Simulation summary

DFT (PBE) predicts that tetragonal TcMnBe₂ (space group No. 129) has a largest site-resolved magnetic moment of 2.71 μB, a J_s of 0.00 T, an absolute spin polarisation at the Fermi level of 0.0 % and an energy of the lowest non-ferromagnetic order relative to the ferromagnetic state of -63 meV per magnetic atom.
DFT (PBE) gives rhombohedral U₃As₄ (space group No. 166) a largest site-resolved magnetic moment of 1.71 μB, a J_s of 0.00 T, an absolute spin polarisation at the Fermi level of 0.0 % and an energy of the lowest non-ferromagnetic order relative to the ferromagnetic state of -26 meV per magnetic atom. In the lab, U3As4 (Th3P4 type, I-43d) shows an ordered moment of 1.82 μB (for U, net moment along [111]) and a saturation moment per atom of 0.733 μB.
DFT (r2SCAN) predicts that trigonal KCrTe₂ (space group No. 164) has a largest site-resolved magnetic moment of 3.25 μB, a J_s of 0.00 T and an energy of the lowest non-ferromagnetic order relative to the ferromagnetic state of 0.0 meV per magnetic atom.
r²SCAN+U gives monoclinic CrSi₂O₅ (space group No. 12) a largest site-resolved magnetic moment of 2.91 μB, a J_s of 0.00 T and an energy of the lowest non-ferromagnetic order relative to the ferromagnetic state of -160 meV per magnetic atom.
r²SCAN+rVV10 predicts that orthorhombic KNiBr₃ (space group No. 62) has a largest site-resolved magnetic moment of 1.55 μB, a J_s of 0.00 T and an energy of the lowest non-ferromagnetic order relative to the ferromagnetic state of -3 meV per magnetic atom.
r²SCAN+rVV10 predicts that K2RuBr6 (space group I4/mmm) has a largest site-resolved magnetic moment of 1.38 μB, a J_s of 0.00 T and an energy of the lowest non-ferromagnetic order relative to the ferromagnetic state of -26 meV per magnetic atom.
DFT (r2SCAN) gives tetragonal LiAg₂F₄ (space group No. 140) a largest site-resolved magnetic moment of 0.50 μB, a J_s of 0.00 T and an energy of the lowest non-ferromagnetic order relative to the ferromagnetic state of -5 meV per magnetic atom.
r²SCAN+U+rVV10 predicts that rhombohedral FeO(OH) (iron oxyhydroxide) (space group No. 160) has a largest site-resolved magnetic moment of 3.97 μB, a J_s of 0.00 T and an energy of the lowest non-ferromagnetic order relative to the ferromagnetic state of -37 meV per magnetic atom. When FeO(OH) (Pnma) is measured, the ordered moment is 4.45 μB (powder, for Fe, neutron diffraction). When FeO(OH) (α, goethite, Pnma) is measured, the saturation magnetisation is 0.0025 T (298 K, approximate, weak ferromagnetism of antiferromagnet).